- hafnon (HfO4Si), point defect Ni_i: r²SCAN, against HSE06's band edges donor ionisation energy (EC − ED) 2.71 eV, acceptor level above the VBM 5.89 eV, deepest defect energy level (above the VBM or below the CBM, whichever is closer) 3.39 eV
- antifluorite ORb2 (Fm-3m): r²SCAN+rVV10 average volume per atom 25.0 Å3/atom [expt.: volume = 25.52 Å³/atom (diffraction)]
- Au2LaSi2 (I4/mmm), point defect V_La^0, La-rich conditions: r2SCAN meta-GGA E_form 4.60 eV
- BiIn (P4/nmm): r²SCAN+rVV10 modulus of rigidity 17 GPa, Young's modulus E 45 GPa
- AsMg6N2Sb (Pmma): HSE06 hybrid DFT calculated minimum vertical gap between the valence and conduction bands 1.78 eV
- Zr3FeSb3 (Cmc21), (001) surface: r2SCAN meta-GGA specific surface energy 0.98 J m-2
- B8Hg2Sc5 (P-3m1): r2SCAN meta-GGA formation enthalpy -0.76 eV per atom
- orthorhombic perovskite AlO3Sc(100) surface: r2SCAN meta-GGA specific surface energy 1.82 J m-2
- CuGaK2Li2Se4(001) surface (Ibam): r2SCAN meta-GGA (remark: may be polar) specific surface energy 0.83 J m-2
- Nb2O5 (Pnma): r2SCAN meta-GGA calculated minimum vertical gap between the valence and conduction bands 3.16 eV [expt.: Nb2O5 (orthorhombic, Pbam): band gap = 3.5 eV]
- Be3CdTe4(210) surface (P-43m): r²SCAN+rVV10 specific surface energy 0.60 J m-2
- O7Pr2Sc2Sr (P21): r²SCAN+rVV10 average volume per atom 14.0 Å3/atom
- SnV4O12 (P-1): HSE06 hybrid DFT calculated Eg 3.65 eV
- CdHgInO14Ta3Tl2(11-1) surface (C2/c): r²SCAN+rVV10 (remark: from the mean of two faces 0.4 eV apart) electron affinity (semilocal DFT) 6.35 eV, E_vac − E_VBM (semilocal DFT) 7.73 eV
- Sn2Ta6W5 (I4/mmm): r2SCAN meta-GGA magnetic moment 0.00 μ_B/atom
- MgNiO10SnTi3(011) surface (P2/m), slab: large: the study of adsorption in HSE06 (starting from r²SCAN's structures) E_ads of OH (HSE06) 1.54 eV
- BBeN4NdSi(0001) surface (P31c): r2SCAN meta-GGA (remark: may be polar) specific surface energy 1.13 J m-2
- Au2B4NbTi2 (P21/m): r2SCAN meta-GGA volumetric mass density 9.82 g/cc, ΔE vs. competing phases 75 meV/atom, cohesive energy per atom 6.00 eV per atom, electronic density of states at the Fermi level N(EF) 0.39 per eV per atom
- Hf3La2NTe2 (I4/mmm): r2SCAN meta-GGA magnetic moment 0.00 μ_B/atom
- CGe3La2Th3(11-22) surface (P63/mcm): r2SCAN meta-GGA work function 2.90 eV
- LiV2O4 (Fd-3m): r2SCAN meta-GGA bulk elastic modulus 151 GPa
- CoGeSe (P21/c): r²SCAN+rVV10 magnetic moment 0.00 μ_B/atom
- N18Si17Ti36Y (P-6m2): r2SCAN meta-GGA volumetric mass density 4.72 g/cc, cohesive energy per atom 5.98 eV per atom, electronic density of states at the Fermi level N(EF) 0.388 per eV per atom
- NaO3W (Pnma): r2SCAN meta-GGA bulk elastic modulus 144 GPa